Computed values

## CaSnF6 (R-3, rhombohedral)
r²SCAN+U results
volume: 17 Å³ per atom

## Eu3Mg2P2Br4 (P-3m1, trigonal)
r²SCAN+rVV10 results
volume: 29 Å³ per atom

## NbCoP (P63/mmc, hexagonal)
r2SCAN results
B_0: 228 GPa

## Te (I4/mmm)
PBE results
calculated density: 5.36 g/cm³
energy relative to competing phases: 166 meV/atom
cohesive energy (E_coh): 2.25 eV/atom
D(E_F): 0.72 per eV per atom
experiment: Te (P3121): cohesive energy 196.6 kJ/mol (sublimation enthalpy at 298 K); Te (rhombic (as listed), metallic): density 6.25 g/cm³

## Cs2CuF4 (Cmce, orthorhombic)
r2SCAN results
calculated E_g^dir: 2.10 eV

## Rb2NiCl6 (Fm-3m, cubic)
r2SCAN results
ΔH_f: -1.4 eV/atom

## GdAlWO6 (P-31c, trigonal)
HSE06 results
magnetic moment: 0.8 μB per atom

## Cs8Co2S5Br3 (Cm, monoclinic)
r²SCAN+rVV10 results
remark: the magnetic order is undecided
magnetic moment: 0.0 μB per atom

## Tl2LaBr5 (Pnma, orthorhombic)
rev-vdW-DF2 results
ΔH_f: -1.5 eV/atom

## K2LiMnP2 (P-4m2, tetragonal)
PBE results
calculated density: 2.45 g/cm³
cohesive energy (E_coh): 2.80 eV/atom
D(E_F): 0.27 per eV per atom

## Ti5NiSb3 (P63/mcm, hexagonal)
r2SCAN results
ΔH_f: -0.6 eV/atom

## TlAu3Te2 (P-3m1, trigonal)
HSE06 results
calculated E_g^dir: 1.25 eV

## FeTiO3 (P-31c, trigonal)
r²SCAN+U results
ΔH_f: -2.5 eV/atom
experiment: FeTiO3 (R-3): formation enthalpy -295.55 kcal/mol, or -2.5633 eV/atom (298 K)

## K3Au3Bi2 (R-3m, rhombohedral)
a learned potential, harmonic, on a structure that the potential relaxed and DFT didn't results
lowest zone-center optical phonon frequency (MLIP, imaginary shown as negative): 37 1/cm
highest Γ-point phonon frequency without LO-TO splitting (machine-learning potential): 164 1/cm
minimum phonon frequency over cell-doubling q-points with a machine-learned interatomic potential (negative values denote imaginary frequencies): 19 1/cm
largest imaginary phonon frequency from a machine-learning potential (given as negative, 0 if none): 0 1/cm
upper limit of the phonon spectrum predicted by an ML potential: 169 1/cm
average phonon frequency from a machine-learning interatomic potential: 85 1/cm

## Tl2Cu2SiTe4 (Ibam)
r²SCAN+rVV10 results
calculated density: 7.16 g/cm³
cohesive energy (E_coh): 3.26 eV/atom
D(E_F): 0.077 per eV per atom

## NiVTe2 (Pmna)
r²SCAN+rVV10 results
calculated electronic band gap: 0.0 eV

## Cs3V4F12 (R3m, rhombohedral)
r²SCAN+U results
calculated density: 4.31 g/cm³
energy relative to competing phases: 60 meV/atom

## GaTaO4 (P-42c, tetragonal)
r²SCAN+rVV10 results
calculated E_g^dir: 4.94 eV

## HClO (I-4, tetragonal)
r²SCAN+D4 results
calculated density: 1.37 g/cm³
energy relative to competing phases: 191 meV/atom

## LaCu3Te3 (R-3)
DD-r²SCANH with spin-orbit coupling results
calculated electronic band gap: 1.1 eV

## ZnBe3O4 (P63mc)
r2SCAN results
calculated electronic band gap: 5.2 eV

## BaSm2PdO5 (P4/mbm, tetragonal)
PBE results
volume: 15 Å³ per atom
experiment: volume 14.52 Å³/atom (diffraction)

## CsMnVSe4 (I-4)
r2SCAN results
calculated E_g^dir: 1.10 eV

## PtBrCl (R-3m, rhombohedral)
r²SCAN+rVV10 results
magnetic moment: 0.0 μB per atom